* Cd<sub>2</sub>Zn<sub>2</sub>S<sub>3</sub>Se [P2, monoclinic], neutral zinc-site vacancy (next to 4 S), calculated in a cell of 32 atoms: r2SCAN avg. 1NN radial relaxation around the defect (+ outward, − inward) 0.016 Å, largest atomic shift in the host crystal 0.142 Å
* InGaSSe<sub>2</sub> [R3m, rhombohedral], two-dimensional crystal, 3-layer: vdW-DF2 (remark: doubtful) electron work function 4.85 eV
* Ti<sub>6</sub>TaSiC<sub>4</sub> [P-6m2, hexagonal], neutral carbon-site vacancy (site 1 of 2), calculated in a cell of 48 atoms: r2SCAN avg. 1NN radial relaxation around the defect (+ outward, − inward) 0.062 Å, largest atomic shift in the host crystal 0.070 Å
* Y<sub>3</sub>InN<sub>2</sub> [P6<sub>3</sub>/mmc, hexagonal]: HSE12s DOS near E<sub>F</sub> (about ±0.4 eV) 0.292 states/eV per atom
* TiTe [P4/nmm], sheet, 1 layer: r2SCAN+D3(BJ) energy of cleavage 0.62 J m⁻²
* CsInBr2 [C2/c]: r2SCAN unit-cell parameter a 10.51 Å, lattice parameter b 9.575 Å, lattice constant c 8.155 Å, calculated density 3.987 g/cm^3, mean nearest-neighbour distance 3.104 Å, conventional unit-cell parameter β 124.1 deg
* A15 Nb3Sn [Pm-3n], Ni substituting for Sn, 1 in 8: HSE06 ΔE<sub>sub</sub> 1.80 eV
* La3ScZn4 [P4/mmm]: PET-MAD-S 1.6 (machine-learned potential) average volume per atom 24.0 Å³ per atom
* delta-manganese(II) orthogermanate (010), 4.6-Å-thick slab: r2SCAN+rVV10 (remark: not the ground state; doubtful: the result may have an error that comes from the set-up or the analysis) largest on-site spin moment 4.050 Bohr magnetons
* MnCoGe [P6<sub>3</sub>/mmc, hexagonal], substitutional ruthenium impurity at the cobalt site, 1/12 substitution: PBEsol DOS near E<sub>F</sub> (about ±0.4 eV) 0.776 states/eV per atom, spin polarization near the Fermi level -10.26 %, total spin magnetic moment of the cell 34.72 Bohr magnetons, largest on-site spin moment 2.537 Bohr magnetons
* monoclinic indium digermanate: PBEsol unit-cell parameter a 6.654 Å, lattice parameter b 8.867 Å, lattice constant c 4.961 Å [observed: a = 6.647, b = 8.773, c = 4.918 Å (300 K, X-ray diffraction, on the paper's own axes)]
* SrO4Cl2, neutral Sr vacancy in a sheet, 28-atom cell: SCAN electron work function 4.80 eV
* Pb<sub>6</sub>SnS<sub>7</sub> [R-3, rhombohedral], substitutional arsenic impurity at the sulfur site (next to 6 Pb), 1/28 substitution: HSE06 (remark: doubtful: the k-mesh, or the interpolation on it, may be too coarse) calculated largest spacing between adjacent energy levels near the Fermi level 0.522 eV
* HfMnIr<sub>2</sub> [Fm-3m, cubic]: PET-OMat-S (machine-learned potential) average volume per atom 16.0 Å³ per atom
* Pd<sub>8</sub>InSn<sub>2</sub> [Immm, orthorhombic], neutral palladium-on-tin antisite defect, calculated in a cell of 33 atoms: GAM DOS near E<sub>F</sub> (about ±0.4 eV) 0.425 states/eV per atom
* PtNi3Si4 [P21/m], (010) surface, 6.8 Å film: HSE06 (remark: doubtful: it includes the strain energy of another functional's geometry) surface energy 1.67 J m⁻²
* yttrium orthoniobate (YNbO<sub>4</sub>) [I4<sub>1</sub>/amd, tetragonal]: BEEF-vdW calculated band-gap energy 4.17 eV [observed: YNbO4 (C2/c): band gap = 4.1 eV (powder, absorption edge and luminescence excitation)]
* PtPd<sub>2</sub>In [P4/mmm, tetragonal], neutral indium-on-platinum antisite defect, calculated in a cell of 32 atoms: PBEsol+DMFT maximum dynamically screened moment of a d shell in the paramagnetic state 0.030 Bohr magnetons, maximum equal-time d-shell moment 0.712 Bohr magnetons
* Co4NiCu [P3m1]: SOGGA net magnetic moment μ 1.18 μB per atom
* Sc<sub>3</sub>Pd<sub>4</sub>Ag [R-3m, rhombohedral], neutral palladium-site vacancy (next to 3 Ag, 6 Pd and 5 Sc), 32-atom supercell, elemental reference states: HSE06 (remark: doubtful: it includes the strain energy of another functional's geometry) defect formation enthalpy ΔH<sub>f</sub> 1.66 eV
* Ce<sub>4</sub>S<sub>5</sub>O<sub>3</sub> [P-43m, cubic]: r2SCAN formation enthalpy -2.30 eV/atom
* Co<sub>2</sub>PdSi<sub>2</sub> (100) [P4/mbm, tetragonal], 9.9-Å-thick slab: r2SCAN (remark: doubtful: the cells may be in different spin or electronic states, so their differences needn't come from the stated change) electron work function 4.82 eV
* La<sub>2</sub>Pd<sub>6</sub>Zn [P-3m1, trigonal]: HISS DOS near E<sub>F</sub> (about ±0.4 eV) 0.190 states/eV per atom
* TiSn<sub>4</sub>S<sub>9</sub>Se [Cm, monoclinic], two-dimensional crystal, 2-layer: r2SCAN+rVV10 CBM depth below vacuum 5.86 eV